When Cu2CdSnO4 (P-3m1) (at 3 GPa) is calculated with PBE+D3(BJ), the unit-cell edge length a is 3.245 Å, the c lattice constant is 10.80 Å, the density ρ is 7.122 g/cm3, the mean distance to the closest neighbouring atom is 2.122 Å and the change in cell volume is -4.745 %.

We ran DFT (PBE) on YSc₂In₂N₅ (R3m) (+1.5% (0001) biaxial strain) and found that its unit-cell edge length a is 3.379 Å, its c lattice constant is 39.59 Å, its density ρ is 6.091 g/cm3, its mean distance to the closest neighbouring atom is 2.332 Å, its shortest Sc nearest-neighbour distance is 2.288 Å and its longest Sc–X distance (X = first-shell neighbor) is 2.348 Å.

When ordered W₀.₂₅Mo₀.₇₅Te₂ (P-6m2) is calculated with rVV10, the unit-cell edge length a is 3.598 Å, the c lattice constant is 28.47 Å, the density ρ is 7.766 g/cm3 and the mean distance to the closest neighbouring atom is 2.766 Å.

We ran DFT (PBE) on PtCu₂Al (C2/m) (+2% axial strain in the [100] direction) and found that its unit-cell edge length a is 9.376 Å, its b-axis length is 2.808 Å, its c lattice constant is 4.348 Å, its density ρ is 10.63 g/cm3, its mean distance to the closest neighbouring atom is 2.586 Å and its shortest Al nearest-neighbour distance is 2.588 Å.

We ran DFT (PBEsol) on SrHfO₃ (Pnma) (+2.4% (001) biaxial strain) and found that its unit-cell edge length a is 5.918 Å, its b-axis length is 8.322 Å, its c lattice constant is 5.630 Å, its density ρ is 7.524 g/cm3, its mean distance to the closest neighbouring atom is 2.178 Å and its shortest O nearest-neighbour distance is 2.082 Å. As measured, SrHfO3 (perovskite, Pnma) has a = 4.069 Å (pseudocubic one-formula cell, on the paper's own axes). As measured, unstrained SrHfO3 (orthorhombic perovskite, Pnma) has a density of 7.6 g/cm³.

We ran DFT (PBE) on rhombohedral BiFeO₃ (+1% (0001) biaxial strain) and found that its unit-cell edge length a is 5.675 Å, its c lattice constant is 13.92 Å, its density ρ is 8.028 g/cm3, its mean distance to the closest neighbouring atom is 2.029 Å, its shortest O nearest-neighbour distance is 1.961 Å and its longest O–X distance (X = first-shell neighbor) is 2.516 Å. As measured, unstrained BiFeO3 (R3c) has a density of 8.4 g/cm³. As measured, unstrained BiFeO3 (rhombohedrally distorted perovskite, R3c) has a = 5.571, c = 13.858 Å (single crystal, hexagonal setting, single-crystal diffraction).

When BaSnF₄ (P4/nmm) (-2.4% (001) biaxial strain) is calculated with PBE+D3(BJ), the unit-cell edge length a is 4.290 Å, the c lattice constant is 11.21 Å, the density ρ is 5.346 g/cm3, the mean distance to the closest neighbouring atom is 2.338 Å, the shortest Sn nearest-neighbour distance is 2.125 Å and the longest Sn–X distance (X = first-shell neighbor) is 2.250 Å. Measurements on unstrained BaSnF4 (P4/nmm) find a = 4.356 Å (powder, X-ray diffraction). Measurements on unstrained BaSnF4 (tetragonal, P4/nmm) find a density of 5.15 g/cm³ (X-ray density).

We ran DFT (PBE) on Zn2SiO4 (I-42d) (-3% biaxial strain in the (001) plane) and found that its unit-cell edge length a is 6.909 Å, its c lattice constant is 6.779 Å, its density ρ is 4.575 g/cm3, its mean distance to the closest neighbouring atom is 1.745 Å, its shortest O nearest-neighbour distance is 1.652 Å and its longest O–X distance (X = first-shell neighbor) is 1.652 Å. Measurements on unstrained Zn2SiO4 (I-42d) find a = 7.007, c = 6.464 Å (diffraction structure refinement). Measurements on unstrained Zn2SiO4 (willemite, R-3) find a density of 4 g/cm³.